We ran DFT-r2SCAN on Rh2AgSn (space group Fm-3m) and found that its volume per atom is 16 Å³ per atom. We ran G₀W₀@r2SCAN (with r2SCAN's spin-orbit coupling added) on lithium tetrabromopalladate (space group Cmce) and found that its minimum vertical band gap from one-shot GW with spin-orbit coupling is 1.95 eV and its computed G0W0+SOC direct–fundamental gap difference is 0.02 eV. We ran DFT-r2SCAN on a CaGaAlO4(121) slab (space group Imma) and found that its surface energy per unit area is 1.0 J/m². When GdAg12Cd11Ga12AsTe35 (space group Cm) is calculated with r2SCAN+rVV10 (remark: the magnetic order is undecided), the magnetic moment per atom is 0.1 μ_B/atom. When LuZr2As3 (space group R-3m) is calculated with DFT-r2SCAN, the density is 7.60 g/cc, the energy above the lowest-energy combination of other phases is 22 meV atom⁻¹, the E_coh is 5.48 eV atom⁻¹ and the DOS at E_F is 0.36 per eV per atom. When Ac3Pb4 (space group Cmcm) is calculated with r2SCAN+rVV10, the density is 10.08 g/cc, the energy above the lowest-energy combination of other phases is -17 meV atom⁻¹, the E_coh is 4.14 eV atom⁻¹ and the DOS at E_F is 0.39 per eV per atom. We ran r2SCAN+rVV10 on K2SrNi4Ge4 (space group I4/mmm) and found that its modulus of rigidity (G) is 17 GPa and its elastic modulus is 39 GPa. We ran DFT-r2SCAN on a Zr30BeIn4CBi18(0001) slab (space group P31m) and found that its surface energy per unit area is 1.0 J/m². We ran DFT-r2SCAN on gallium(III) arsenate (space group P21/c) and found that its modulus of rigidity (G) is 51 GPa and its elastic modulus is 131 GPa. We ran DFT-r2SCAN on NbGa2 (space group I41/amd) and found that its magnetic moment per atom is 0.0 μ_B/atom. We ran DFT-r2SCAN on the (010) surface of HfTa2Ir2CuInSn2 (space group Imm2) and found that its workfunction is 4.1 eV. When Pt4AlSnGe2 (space group Cmc21) is calculated with DFT-r2SCAN, the volume per atom is 17 Å³ per atom. When Pt2PbTe (space group P-6m2) is calculated with DFT-r2SCAN (remark: with spin-orbit coupling), the energy above the lowest-energy combination of other phases is 88 meV atom⁻¹. We ran DFT-r2SCAN on CeNb2C3 (space group P-3m1) and found that its volume per atom is 13 Å³ per atom. We ran DFT-r2SCAN on La6Cu5Sb8 (space group I-4) and found that its compression modulus is 70 GPa. When Nb3Ag (space group C2/m) is calculated with DFT-r2SCAN, the density is 8.98 g/cc, the energy above the lowest-energy combination of other phases is 18 meV atom⁻¹, the E_coh is 5.52 eV atom⁻¹ and the DOS at E_F is 1.10 per eV per atom. When KSc27As24Te6 (space group P31m) is calculated with r2SCAN+rVV10, the enthalpy of formation is -1.5 eV atom⁻¹. We ran DFT-r2SCAN on Hf15OsO32 (space group P1) and found that its modulus of rigidity (G) is 104 GPa and its elastic modulus is 268 GPa. When a Sc2BiSe(10-14) slab (space group R-3m) is calculated with DFT-r2SCAN, the surface energy per unit area is 0.5 J/m². We ran DFT-r2SCAN on a MgZn3As3(301) slab (space group Imm2) and found that its surface energy per unit area is 0.4 J/m². When a Ca4SnS5(001) slab (space group C2/m) is calculated with DFT-r2SCAN, the VBM depth below vacuum is 4.9 eV. When a neutral V_Nd center in Nd28C2O41 (space group P-3) is calculated with DFT-r2SCAN (remark: 4f moments left out), the change in net spin moment caused by a single vacancy is 1 μB. We ran DFT-r2SCAN on Fe3Co2As4 (space group Cm) and found that its volume per atom is 15 Å³ per atom. We ran DFT-r2SCAN on aluminium antimonate (space group I41md) and found that its modulus of rigidity (G) is 131 GPa and its elastic modulus is 328 GPa. We ran DFT-r2SCAN on the (111) surface of AuIn2 (space group Fm-3m) and found that its surface energy per unit area is 0.7 J/m². We ran RPBE on a Mg2Cu3Ga(10-11) slab (space group R-3m) and found that its ΔE_O (RPBE) is -0.63 eV, its RPBE-calculated adsorption energy E_ads for CO is -0.79 eV and its E_ads(O) − E_ads(CO) (RPBE) is 0.17 eV. When Ca3WO6 (space group P21/c) (compare: structure) is calculated with RPBE, the GGA-RPBE atomic volume is 13.60 Å³ per atom and the formation energy computed using the RPBE functional is -2.638 eV atom⁻¹. When it is measured, the volume is 12.91 Å³/atom (diffraction) and the formation enthalpy is -2930 kJ/mol (298 K, thermochemical tables). When GeTa2O6 (space group C2/c) is calculated with r2SCAN+rVV10, the magnetic moment per atom is 0.0 μ_B/atom. When Sc4SbS2 (space group Cmcm) is calculated with DFT-r2SCAN, the enthalpy of formation is -1.6 eV atom⁻¹. We ran the study of doping limits (r2SCAN, against HSE06's band edges) on hexagonal-diamond germanium (space group P63/mmc) and found that its n-type dopability limit below the conduction-band minimum (CBM) is -0.68 eV, its p-type doping limit relative to the valence band maximum is -1.73 eV and its lower of the two doping limits, each measured into the gap from its band edge is -1.73 eV. When Rb2LiAlAs2 (space group Cmce) is calculated with HSE06+D3, the computed minimum direct band gap is 2.39 eV, the computed band-gap energy (incl. SOC) is 2.23 eV, the density is 4.02 g/cc and the energy above the lowest-energy combination of other phases is -63 meV atom⁻¹. We ran DFT-r2SCAN on the (001) surface of La3GaN (space group Imma) (remark: perhaps lowered by a distortion) and found that its surface energy per unit area is 0.9 J/m².